Computed values

LDA gives a tetragonal AgCaSr(100) slab (#107) (film thickness 3.8 Å) (remark: doubtful: the cells may differ in a second way, such as a distortion that only some of them made, so their differences needn't come from the stated change) a work function of 2.3 eV. HSE06 gives a tetragonal Zn2PdZr3(101) slab (#123) (film thickness 12.5 Å) a work function of 3.9 eV. GAM predicts that the (001) surface of CaNi4Sn6 (I-42m) (4.7 Å film) has a work function of 4.1 eV. rMS-RPBEl gives a tetragonal Cu2Ag5(101) slab (#139) (film thickness 11.3 Å) a work function of 4.1 eV. r²SCAN predicts that a (11-20)-oriented film of calcium subnitride (about 7 Å thick, with barium in place of the outermost calcium) has a work function of 2.0 eV. HSE06 predicts that a (100)-oriented film of IrZrSi (about 13 Å thick, with lead in place of the outermost silicon) has a work function of 4.3 eV. LDA gives the (110) surface of TiB (Pnma) (8.1 Å film) a work function of 4.1 eV. HSE06 gives a tetragonal CuZr4Mg(101) slab (#123) (film thickness 12.1 Å) a work function of 3.2 eV. GGA-PBEsol predicts that a (10-10)-oriented film of In2MgAs2 (~10 Å thick, indexed on the ordered crystal's axes, outermost In replaced by Tl) has a work function of 4.4 eV. r²SCAN gives a tetragonal PtCo2W(100) slab (#119) (film thickness 9.1 Å) a work function of 4.9 eV. HSE06 predicts that a hexagonal ZnPd5(10-10) slab (#189) (film thickness 16.3 Å) has a work function of 4.7 eV. r²SCAN gives a sheet of AgGeSeS2 (C2/m) (2 layers) a work function of 5.7 eV. r²SCAN predicts that a trigonal nickel monoaluminide(11-20) slab (#156) (film thickness 8.2 Å) has a work function of 4.3 eV. As measured, NiAl (CsCl structure (B2), Pm-3m) has a work function of 4.81 eV ((110) face, photoemission low-energy cutoff). mBEEF predicts that the (110) surface of TiTa2Nb2 (C2/m) (4.3 Å film) has a work function of 4.1 eV. GGA-PBEsol predicts that a tetragonal SnBe2SiP4(100) slab (#82) (film thickness 13.1 Å) has a work function of 5.0 eV. WC gives a monoclinic InAg5Au4(100) slab (#12) (film thickness 14.5 Å) (remark: doubtful: the k-mesh, or the interpolation on it, may be too coarse) a work function of 4.5 eV. r2SCAN+SOC predicts that a tetragonal Sn2Rh2Sr(100) slab (#129) (film thickness 4.5 Å) has a work function of 3.6 eV. GGA-PBEsol gives a tetragonal PdTa(110) slab (#123) (film thickness 7.9 Å) a work function of 4.4 eV. r²SCAN gives a tetragonal NiRhSrSb2(100) slab (#129) (film thickness 6.7 Å) a work function of 3.8 eV. r²SCAN predicts that a hexagonal Ga3FeMg2(10-10) slab (#194) (film thickness 4.5 Å) (remark: doubtful) has a work function of 4.0 eV. GGA-PBEsol gives a (10-10) film of Mg6La2Ge3 (about 7 Å thick (on the ordered crystal's own axes), with Sn for the outermost Ge) a work function of 3.8 eV. GGA-PBEsol gives the (10-10) surface of ScPt2Zn (P63/mmc) (11.1 Å film) a work function of 4.2 eV. TM predicts that a (10-10)-oriented film of Nb2YB6 (~14 Å thick ({11-20} of the parent hexagonal lattice)) has a work function of 5.0 eV. optB88-vdW predicts that a cubic Rh3Ru(111) slab (#221) (film thickness 8.7 Å) has a work function of 5.3 eV.